DFT results

beta-bismuth monoiodide (+2% [100] uniaxial strain) was studied in PBE+D3(BJ), where its volume equals 39.9 Å³/atom. Experiment gives unstrained BiI (C2/m) a volume of 39.78 Å³/atom (diffraction). Within MS2, palladium ditelluride (PdTe2) (P-3m1, no. 164) (P = 1 GPa) (remark: doubtful) is found to have a mean Fermi velocity of 6.313 10⁵ m/s. TlBiSe2 (R-3m) was studied in DFT-r2SCAN, where its electron effective mass equals 0.13 m_e. ordered Sn0.2Si0.8C (R3m, no. 160) (-0.8% [1-100] uniaxial strain) was studied in DFT-PBEsol, where its volume equals 11.3 Å³/atom. Within rSCAN, PtPd (Imma) is found to have a calculated band gap of 0.00 eV. Within mBJ, ordered Sc0.5In0.5N (R-3m, no. 166) is found to have an electron effective mass of 0.86 m_e. Within PBE+U, Gd2CoGe2 (C2/m) is found to have a largest spin moment on one atom of 7.050 μB. Within GFN1-xTB (tight binding), HfGeSi4N8 (R3m, no. 160) is found to have an electron effective mass of 1.31 m_e. SiPb (I-4m2) was studied in PW91, where its density of states within about 0.2 eV of the Fermi level equals 0.493 states/eV per atom and its mean Fermi velocity equals 11.36 10⁵ m/s. ordered WS1.75Te0.25 (Cm, no. 8) (uniaxially strained by +1.6% along [100], zero transverse strain) was studied in vdW-DF2, where its calculated smallest direct gap equals 1.619 eV. gold(I) fluoride (AuF) (I4/mmm, no. 139) was studied in LDA (VWN), where its calculated band gap equals 0.00 eV. Within PET-OMAD-S (machine-learned potential), ordered Cs0.5K0.5PbBr3 (P4/mmm, no. 123) is found to have a lowest optical phonon at the zone centre (negative if imaginary) of -59.42 cm⁻¹. Within DFT-PBEsol, Co2ZrSi2 (I4/mmm, no. 139) (shear strain of +0.75% between the [100] and [001] directions) is found to have a density of states within about 0.2 eV of the Fermi level of 0.516 states/eV per atom, an energy relative to the unstrained cell of 0.284 meV/atom and a shear stress of 0.924 GPa. Within DFT (LDA), BiRuO3 (R3c, no. 161) (biaxially strained by -1.6% in the (0001) plane) is found to have a density of states within about 0.2 eV of the Fermi level of 0.628 states/eV per atom, an energy relative to the unstrained cell of 7.846 meV/atom and a mean in-plane stress, positive in tension of -6.692 GPa. SrCd2PAs (P4mm, no. 99) was studied in PET-OMAD-S (machine-learned potential), where its elastic constant C11 equals 88.45 GPa, its elastic constant C12 equals 14.92 GPa, its elastic constant C13 equals 28.88 GPa, its elastic constant C33 equals 64.57 GPa and its elastic constant C44 equals -3.67 GPa. Ga2NP (P-4m2) was studied in DFT-r2SCAN, where its shear modulus (Hill average) equals 73.57 GPa, its Young's modulus (Hill average) equals 184.9 GPa, its elastic constant C11 equals 254.3 GPa, its elastic constant C12 equals 53.46 GPa and its elastic constant C13 equals 92.37 GPa.